Calculated properties

At the PET-OMat-S (machine-learned potential) level, monoclinic AlScGa$_6$N$_8$ [C2/m, #12] (remark: without LO-TO splitting) shows a highest optical phonon frequency at Γ of 635 cm^-1.
According to SevenNet-0+D3(BJ) (machine-learned potential), rhombohedral Al$_2$PAs [R3m, #160] (remark: without LO-TO splitting) has a highest optical phonon frequency at Γ of 407 cm^-1.
At the PET-OMAD-S (machine-learned potential) level, β-tridymite SiO2 [P63/mmc] (-0.8% uniaxial strain along [0001]) (remark: without LO-TO splitting) shows a highest optical phonon frequency at Γ of 1256 cm^-1. Measurements on unstrained SiO2 (P42/mnm) find a highest zone-centre phonon of 966.2 cm⁻¹ (Raman).
At the SevenNet-l3i5 (machine-learned potential) level, rhombohedral ZrGe$_5$N$_8$ [R$\bar{3}$m, #166] (remark: without LO-TO splitting) shows a highest optical phonon frequency at Γ of 776 cm^-1.
At the MACE-MPA-0 (machine-learned potential) level, monoclinic FeNi$_2$B$_3$ [C2/m, #12] (remark: without LO-TO splitting) shows a highest optical phonon frequency at Γ of 700 cm^-1.
At the MACE-MPA-0 (machine-learned potential) level, trigonal Cu$_2$SnGeO$_4$ [P$\bar{3}$m1, #164] (remark: without LO-TO splitting) shows a highest optical phonon frequency at Γ of 610 cm^-1.
At the RPBE level, cubic SrZn$_2$ [Fd$\bar{3}$m, #227] (remark: without LO-TO splitting) shows a highest optical phonon frequency at Γ of 137 cm^-1.
At the GFN1-xTB (tight binding) level, trigonal In$_2$PAs [P3m1, #156] (remark: without LO-TO splitting) shows a highest optical phonon frequency at Γ of 328 cm^-1.
At the SevenNet-l3i5 (machine-learned potential) level, CaF2-type cobalt disilicide (ε$_{biax}$ = -2% in the (001) plane) (remark: without LO-TO splitting) shows a highest optical phonon frequency at Γ of 321 cm^-1.
At the PET-OMat-S (machine-learned potential) level, orthorhombic Ni$_5$CoSi$_2$Ge [Amm2, #38] (remark: without LO-TO splitting) shows a highest optical phonon frequency at Γ of 396 cm^-1.
According to SCAN, an atomically thin sheet of WSSe (biaxially strained in plane by +1.5%) (remark: without LO-TO splitting) has a highest optical phonon frequency at Γ of 418 cm^-1.
At the DFT (PBE) level, zinc-blende AlP [F-43m] (+0.8% biaxial strain in the (110) plane) (remark: without LO-TO splitting) shows a highest optical phonon frequency at Γ of 422 cm^-1. Experiment gives unstrained AlP (zincblende, F-43m) a zone-centre TO phonon of 54.62 meV (300 K).
At the MACE-MPA-0 (machine-learned potential) level, tetragonal Ba$_4$MoWCr$_2$O$_{12}$ [I4/mmm, #139] (remark: not the ground state; without LO-TO splitting) shows a highest optical phonon frequency at Γ of 810 cm^-1.
According to DFT (LDA), trigonal InAlN$_2$ [P3m1, #156] (ε$_{biax}$ = +0.75% in the (0001) plane) (remark: without LO-TO splitting) has a highest optical phonon frequency at Γ of 715 cm^-1.
At the MACE-MPA-0 (machine-learned potential) level, V2TaMoP4 [P-6m2] (remark: without LO-TO splitting) shows a highest optical phonon frequency at Γ of 306 cm^-1.
According to bond-order (force field), wurtzite CdSe [P63mc] (-0.8% biaxial strain in the (0001) plane) (remark: without LO-TO splitting) has a highest optical phonon frequency at Γ of 232 cm^-1.
At the PET-OMat-S (machine-learned potential) level, TiN (titanium nitride) (ε_[001] = +0.5%, uniaxial) (remark: without LO-TO splitting) shows a highest optical phonon frequency at Γ of 488 cm^-1.
At the DFT (PBE) level, rock-salt CrN [Fm-3m] (remark: not the ground state; without LO-TO splitting) shows a highest optical phonon frequency at Γ of 220 cm^-1. When CrN (Fm-3m) is measured, the highest zone-centre phonon is 403 cm⁻¹ (film, 300 K, far-infrared ellipsometry).
At the SevenNet-l3i5 (machine-learned potential) level, cubic CeC (cerium monocarbide) [Fm$\bar{3}$m, #225] (remark: without LO-TO splitting) shows a highest optical phonon frequency at Γ of 292 cm^-1.
According to DFT (PBE), B2 PtAl [Pm-3m] (+0.75% biaxial strain in the (001) plane) (remark: without LO-TO splitting) has a highest optical phonon frequency at Γ of 209 cm^-1.
According to PET-OMat-S (machine-learned potential), rhombohedral Hg$_2$Mg$_5$S$_6$Te [R3m, #160] (remark: without LO-TO splitting) has a highest optical phonon frequency at Γ of 363 cm^-1.
At the revPBE+D3(BJ)-ATM level, h-scandium nitride (ε_[0001] = -2%, uniaxial) (remark: without LO-TO splitting) shows a highest optical phonon frequency at Γ of 533 cm^-1. In the lab, ScN (Fm-3m) shows a highest zone-centre phonon of 340.7 cm⁻¹ (film, spectroscopic ellipsometry).
According to DFT (PBE), tetragonal SnSiC$_2$ [P$\bar{4}$m2, #115] (remark: without LO-TO splitting) has a highest optical phonon frequency at Γ of 680 cm^-1.
According to DFT (PBE), rhombohedral MgCdSTe [R3m, #160] (ε$_{biax}$ = -1% in the (11$\bar{2}$0) plane) (remark: without LO-TO splitting) has a highest optical phonon frequency at Γ of 264 cm^-1.
At the MACE-MPA-0 (machine-learned potential) level, rhombohedral PdNiSi$_4$ [R$\bar{3}$m, #166] (remark: doubtful: it relaxed to a cell whose proportions differ from the given one's by over 8%; without LO-TO splitting) shows a highest optical phonon frequency at Γ of 307 cm^-1.
At the PET-OMat-S (machine-learned potential) level, trigonal GaBSb$_2$ [P3m1, #156] (remark: without LO-TO splitting) shows a highest optical phonon frequency at Γ of 505 cm^-1.
At the MACE-MPA-0 (machine-learned potential) level, TaN [P63/mmc] (remark: without LO-TO splitting) shows a highest optical phonon frequency at Γ of 622 cm^-1.
At the MACE-MPA-0 (machine-learned potential) level, HfWV2O8 [Pmmm] (remark: without LO-TO splitting) shows a highest optical phonon frequency at Γ of 741 cm^-1.
According to PET-OMat-S+D3(BJ) (machine-learned potential), 1T-tin diselenide [P$\bar{3}$m1, #164] (P = 8 GPa) (remark: without LO-TO splitting) has a highest optical phonon frequency at Γ of 240 cm^-1.
According to GFN1-xTB (tight binding), hexagonal AlGa$_5$N$_6$ [P$\bar{6}$m2, #187] (remark: doubtful: it relaxed to a cell whose proportions differ from the given one's by over 8%; without LO-TO splitting) has a highest optical phonon frequency at Γ of 574 cm^-1.
At the GFN1-xTB (tight binding) level, rhombohedral C (carbon) [R$\bar{3}$m, #166] (ε_[11$\bar{2}$0] = +1%, uniaxial) (remark: without LO-TO splitting) shows a highest optical phonon frequency at Γ of 1491 cm^-1. In the lab, unstrained C (diamond, Fd-3m) shows a highest zone-centre phonon of 1332 cm⁻¹ (single crystal, T2g, Raman).
According to DFT (PBE), wurtzite AlN [P63mc] (remark: without LO-TO splitting) has a highest optical phonon frequency at Γ of 706 cm^-1. Experiment gives AlN (F-43m) a highest zone-centre phonon of 646 cm⁻¹ (film, infrared spectroscopic ellipsometry).